Simulation summary

r2SCAN meta-GGA gives tetragonal HfZrTi2P2 in I4mm a bulk modulus K of 162 GPa. r2SCAN+rVV10 gives NaYSe2 in R-3m a bulk modulus K of 44 GPa. r2SCAN meta-GGA predicts that tetragonal DyAgTe2 in P-42_1m has a bulk modulus K of 46 GPa. r2SCAN+rVV10 gives hexagonal WB4 in P6_3/mmc a bulk modulus K of 308 GPa. When WB4 (hexagonal hP10, P63/mmc) is measured, the bulk modulus is 262.5 GPa (single crystal, 295 K, single-crystal X-ray diffraction under pressure to 54 GPa). r2SCAN meta-GGA predicts that Ca12Al14O33 in I-4 has a bulk modulus K of 105 GPa. r2SCAN meta-GGA gives hexagonal ThAu2 in P6/mmm a bulk modulus K of 116 GPa. r2SCAN meta-GGA predicts that cubic Ti3Zn3N in Fd-3m has a bulk modulus K of 151 GPa. r2SCAN meta-GGA gives tetragonal SrFe2AsP in I4mm a bulk modulus K of 63 GPa. r2SCAN meta-GGA gives Co6Ge2Si in Amm2 a bulk modulus K of 195 GPa. r2SCAN+rVV10 gives rhombohedral AuSb3 in R-3m a bulk modulus K of 80 GPa. r2SCAN+rVV10 gives La2Ti2O7 in Cmc21 a bulk modulus K of 150 GPa. r2SCAN+rVV10 predicts that triclinic SbTeSe4 in P-1 has a bulk modulus K of 12 GPa. r2SCAN+rVV10 predicts that monoclinic Ag(C4H6N2S)(NO3) in P2_1 has a bulk modulus K of 19 GPa. r2SCAN+rVV10 gives orthorhombic Cd2ZnTe2Se in Imm2 a bulk modulus K of 49 GPa. r2SCAN+rVV10 predicts that rhombohedral Sc2AsTe in R-3m has a bulk modulus K of 81 GPa. r2SCAN+rVV10 gives monoclinic Rb3GeSe3 in C2/c a bulk modulus K of 15 GPa.